Calculated properties

compound  space group  case  theory  remark  vacuum work function [eV]  lab value
PdCo  -  (11$\bar{2}$0) surface slab, roughly 8 angstroms thick  AM05  -  4.56  -
FeB-type zirconium monosilicide  -  (010) facet, 7.5 Å thick layer  DFT (PBEsol)  -  3.60  -
tetragonal VTiC$_2$  P4/mmm  (110) facet, 10.5 Å thick layer  DFT (LDA)  -  4.25  -
MnP-type NiSi  Pnma  (100) surface, 7.6 Å film  AM05  -  4.63  NiSi (Pnma): work function = 4.82 eV
copper (Cu)  -  (110) facet, 13.9 Å thick layer  DFT (PBEsol)  -  4.46  work function = 4.48 eV (single crystal, (110) face, photoelectric yield)
L12 PtNi3  Pm-3m  (111) surface, 6.3 Å film  DFT (PBE)  -  5.15  -
trigonal HfSTe  P3m1  2D sheet, 1L  PBE+D3(BJ)  doubtful  4.72  -
orthorhombic WTi$_2$Si$_6$  C222  (001) facet, 19.4 Å thick layer  DFT (r2SCAN)  -  3.74  -
tetragonal ordered GaSb$_{0.5}$As$_{0.5}$  P4mm  2D sheet, 1L  DFT (LDA)  doubtful  4.89  -
fluorite-type Sn$_2$Pt  Fm$\bar{3}$m  (111) facet, 3.8 Å thick layer  DFT (PBEsol)  -  4.17  -
iron (Fe)  -  (001) surface slab, ca. 7 Å thick, outermost iron exchanged for manganese  WC  -  3.89  -
orthorhombic InCdAg  Fmmm  (110) facet, 4.7 Å thick layer  AM05  -  3.84  -